At the HSE06@PBE level, NaLiClBr (space group R3m) (at 1.5 GPa) shows a calculated min. direct gap of 5.769 eV.
At the HSE06@PBE level, Ga5Al3Se6S2 (space group P3m1) (ε_biax = -1% in the (0001) plane) shows a calculated min. direct gap of 2.076 eV.
At the GFN1-xTB (tight binding) level, WMoS2Se2 (space group P3m1) ([11-20] axis strained uniaxially by -2%) shows a calculated min. direct gap of 0.407 eV. In experiments on WMoS2Se2 (alloy, P63/mmc), the optical gap is 1.74 eV (nanostructure, UV-Vis absorbance).
At the GFN1-xTB (tight binding) level, HfZrTi2S8 (space group Pm) (-1.2% biaxial strain in the (001) plane) (remark: doubtful: it relaxed to a cell whose proportions differ from the given one's by over 8%) shows a calculated min. direct gap of 0.414 eV.
At the HSE06@PBE level, SnGe2SiO8 (space group C2/m) (+1% biaxial strain in (001), no Poisson relaxation) shows a calculated min. direct gap of 3.528 eV.
At the GW (G₀W₀@PBE) level, GeSi2 (space group P3m1) ([0001] axis strained uniaxially by -3%) shows a calculated min. direct gap of 1.229 eV.
According to WC, theta-Al2O3 ([010] axis strained uniaxially by +4.5%) has a calculated min. direct gap of 4.299 eV. Experimentally, unstrained Al2O3 (α, R-3c) has a band gap of 8.7 eV (single crystal).
At the GGA-PBEsol level, Zn2Ge2AsP3 (space group C2) (external pressure of 4.5 GPa) shows a calculated min. direct gap of 1.098 eV.
At the HSEsol level, Hf3TiO8 (space group P4/mmm) shows a calculated min. direct gap of 2.897 eV.
At the GGA-PBEsol level, Li2GaScO4 (space group C2/m) shows a calculated min. direct gap of 3.878 eV.
At the HSE06 level, A-type Y2O3 (space group P-3m1) shows a calculated min. direct gap of 6.190 eV. When Y2O3 (Ia-3) is measured, the band gap is 5.5 eV.
According to GGA-PBEsol, CaSrTi2O6 (space group Amm2) has a calculated min. direct gap of 2.399 eV.
At the GW (G₀W₀@PBE) level, InYAl2N4 (space group Pm) shows a calculated min. direct gap of 2.558 eV.
According to HSE06@PBE, Bi2O2Te (space group R3m) (external pressure of 6 GPa) has a calculated min. direct gap of 0.769 eV.
At the LDA level, GaAlAsSb (space group Pmm2) (-3% biaxial strain in the (001) plane) (remark: doubtful: the gap is so narrow that the bands may be crossed or inverted) shows a calculated min. direct gap of 0.410 eV.
At the HSE06@PBE level, K5RbS6 (space group Amm2) shows a calculated min. direct gap of 2.817 eV.
According to WC, a sheet of WMoTe4 (-1.2% biaxial strain in its plane) has a calculated min. direct gap of 1.151 eV.
At the GGA-PBEsol level, CdZnSSe (space group P3m1) shows a calculated min. direct gap of 0.733 eV. Measurements on Cd0.5Zn0.5S0.5Se0.5 (wurtzite, P63mc) find a band gap of 2.43 eV (film, 300 K, optical transmission).
At the GGA-PBE level, layered hexagonal AlN (space group P63/mmc) shows a calculated min. direct gap of 3.269 eV. As measured, AlN (F-43m) has a smallest direct gap of 5.93 eV (film, spectroscopic ellipsometry).
According to HSE06, BaSrHf2O6 (space group P4/mmm) (external pressure of 12 GPa) has a calculated min. direct gap of 5.556 eV.
According to HSE06@PBE, GeSi5N8 (space group I-4) (+4.5% biaxial strain in the (100) plane, other dimensions held) has a calculated min. direct gap of 4.493 eV.
At the rev-vdW-DF2 level, SnGeO2 (space group Pmn2_1) shows a calculated min. direct gap of 2.138 eV.
At the WC level, cubic CsPbCl3 (space group Pm-3m) shows a calculated min. direct gap of 1.973 eV.
According to LDA, CsNC (space group Amm2) has a calculated min. direct gap of 5.007 eV.
At the GGA-PBEsol level, HfZr3O8 (space group C222) shows a calculated min. direct gap of 4.044 eV.
At the HSE06@PBE level, Li2PbO3 (space group Cmc2_1) shows a calculated min. direct gap of 2.531 eV.
At the PBEsol0 level, a sheet of As6SSe4Te4 (constrained to the Sb6SSe4Te4 lattice) (remark: doubtful: a control may not isolate what it is meant to, or may not be quite as described) shows a calculated min. direct gap of 2.254 eV.
According to GFN1-xTB (tight binding), beta-Si3N4 (ε_biax = -0.8% in the (0001) plane) has a calculated min. direct gap of 5.412 eV. As measured, unstrained Si3N4 (γ, spinel, Fd-3m) has a band gap of 5.05 eV (direct).
At the GGA-PBE level, Mg3InGaO6 (space group R3m) ([0001] axis strained uniaxially by -4.5%) shows a calculated min. direct gap of 2.185 eV.
At the GGA-PBE level, GeSiC2 (space group P-6m2) ([0001] axis strained uniaxially by +1%) shows a calculated min. direct gap of 1.562 eV.
According to HSE06@PBE, PbCaZr2O6 (space group P4/mmm) has a calculated min. direct gap of 4.524 eV.
At the r2SCAN+rVV10 level, KLaHf2O6 (space group Amm2) shows a calculated min. direct gap of 4.349 eV.